Calculated properties

With DFT-r2SCAN, we obtain for InSc4N5 in C2/m a theoretical energy band gap of 1.11 eV.
Calculations on the (110) surface of chromatite (CrCaO4) (10.4 Å film) with DFT-PBE (remark: doubtful) yield a theoretical energy band gap of 2.21 eV.
With WC, we obtain for the (100) surface of BiF3 in Pnma (9.8 Å film) a theoretical energy band gap of 4.28 eV.
With DFT (LDA), we obtain for AlCuNi(100) in I4mm (7.3 Å film) a theoretical energy band gap of 0.00 eV.
With PBE0@PBE, we obtain for scheelite-type NaO4I(001) (8.8 Å film) a theoretical energy band gap of 5.20 eV.
Calculations on AlMnY in P4/nmm with DFT-r2SCAN yield a theoretical energy band gap of 0.00 eV.
Calculations on In8P3As2Sb3 in Pm with DFT-r2SCAN yield a theoretical energy band gap of 0.00 eV.
Calculations on Cd3ZnSe2Te2 in Cm with DFT-PBE yield a theoretical energy band gap of 0.40 eV.
With rSCAN, we obtain for K6ZnSe4 in P63mc a theoretical energy band gap of 2.02 eV.
With DFT-r2SCAN, we obtain for the (10-10) surface of Pd6GeSi2 in P-62m (11.3 Å film) a theoretical energy band gap of 0.00 eV.
With DFT-PBEsol, we obtain for Ag3Pd(100) in I4/mmm (10.3 Å film) a theoretical energy band gap of 0.00 eV.
With rev-vdW-DF2, we obtain for a freestanding sheet of Mo2S3Se in C2/m (1 layer) a theoretical energy band gap of 1.70 eV. Experiment gives Mo2S3Se (alloy, P63/mmc) an optical gap of 1.79 eV (1 layer, photoluminescence).